| compound | space group | method | E_form [eV atom⁻¹] | experimental value |
|---|---|---|---|---|
| H4B2O4 | #14 | BEEF-vdW | -1.32 | H4B2O4 (phase not stated): formation enthalpy -335.6 kcal/mol, or -1.455 eV/atom (single crystal, 298 K, reaction calorimetry) |
| ScCo2 intermetallic | #227 | r2SCAN0 | -0.26 | formation enthalpy -97.49 kJ/mol (powder, direct synthesis calorimetry) |